Computed values

According to r2SCAN, SnAuY [P6_3mc, #186] (remark: without LO-TO splitting) has a highest Γ-point phonon frequency of 182 cm-1.
At the AM05 level, BiOsBa2O6 [R-3, #148] (under 3 GPa pressure) (remark: not the ground state) shows a largest on-site spin moment of 1.966 μ_B.
At the PBEsol level, Ti3Zr3Ge2As [P-62m, #189] ((0001)-plane biaxial strain: +1%) shows a DOS near EF (about ±0.2 eV) of 0.379 states/eV per atom, an energy difference ΔE with respect to the unstrained lattice of 2.416 meV per atom and a ⟨σ∥⟩ (tension positive) of 2.323 GPa.
According to AM05, Cd2SrBa2 [P-3m1, #164] has a formation enthalpy of -0.2 eV/atom.
At the r2SCAN level, GaAg2Sr [R-3m, #166] (-0.8% uniaxial strain parallel to [1-100]) shows a cell volume per atom of 24 A^3/atom.
At the AM05 level, GaInS2Te [Cc, #9] shows an enthalpy of mixing ΔH_mix from the I41md end members Ga2S2Te and In2S2Te of -0.512 meV per atom.
At the HSE06 level, SrLiN [P4_2/mmc, #131] shows a calculated Eg of 1.2 eV.
At the LDA level, 1T-PtS2 (under 6 GPa pressure) shows a cell volume per atom of 16 A^3/atom. As measured, PtS2 (P-3m1) at ambient pressure has a volume of 18.26 Å³/atom (diffraction).